First-principles data

With r2SCAN, we obtain for tetragonal YCuSi [P4/nmm, #129] (pressure: 3 GPa) an atomic volume of 17.8 Å³ per atom. In experiments on YCuSi (P63/mmc) at ambient pressure, the volume is 18.49 Å³/atom (diffraction). Calculations on monoclinic C14H24Ge2 [C2/m, #12] with r2SCAN+D3(BJ) yield an atomic volume of 9.7 Å³ per atom. With rev-vdW-DF2, we obtain for Au2GeSe3 [Cmc21] (-1.5% biaxial strain in the (100) plane) an atomic volume of 25.5 Å³ per atom. With PBEsol, we obtain for Na2InBiI6 [R3] (+1% biaxial strain in the (0001) plane) an atomic volume of 40.7 Å³ per atom. Calculations on trigonal Ge2Sb2Se5 [P-3m1, #164] (P-3m1 chemical order, 14% hetero-pairs) with rev-vdW-DF2 yield an atomic volume of 25.5 Å³ per atom. With r2SCAN, we obtain for monoclinic CoFePdNi [P2/m, #10] (remark: doubtful: the cell isn't fully relaxed) an atomic volume of 12.3 Å³ per atom. Calculations on rhombohedral SiP [R3m, #160] with r2SCAN+D3(BJ) yield an atomic volume of 20.3 Å³ per atom. As measured, SiP (Cmc21) has a volume of 20.64 Å³/atom (293 K, diffraction). Calculations on Kr [Fm-3m] with HSE06+D3 yield an atomic volume of 55.9 Å³ per atom. With r2SCAN, we obtain for tetragonal ScCu4As2 [P42/mnm, #136] an atomic volume of 14.5 Å³ per atom. Calculations on tetragonal UAg2Si2 [I4/mmm, #139] with HSE06 yield an atomic volume of 18.9 Å³ per atom. Calculations on hexagonal PtNi7 [P-6m2, #187] (under uniaxial strain of +1.5% in the [11-20] direction) with MEAM (force field) yield an atomic volume of 11.6 Å³ per atom. Calculations on tetragonal TaPt6Sn [P4/mmm, #123] with HSE12s+SOC yield an atomic volume of 15.8 Å³ per atom. With r2SCAN, we obtain for monoclinic Mo2NbW8 [C2/m, #12] (pressure: 6 GPa) an atomic volume of 15.8 Å³ per atom. With HSE06+D3(BJ), we obtain for monoclinic C5H6O2 [P21/c, #14] (remark: doubtful: the cell isn't fully relaxed) an atomic volume of 8.9 Å³ per atom. When C5H6O2 (P21/c) is measured, the volume is 9.14 Å³/atom (163 K, diffraction). With r2SCAN+rVV10, we obtain for tetragonal Ta2Co2Ag [P4/mbm, #127] an atomic volume of 14.4 Å³ per atom. Calculations on monoclinic VNbCN [C2/m, #12] (pressure: 6 GPa) with PBEsol yield an atomic volume of 9.7 Å³ per atom.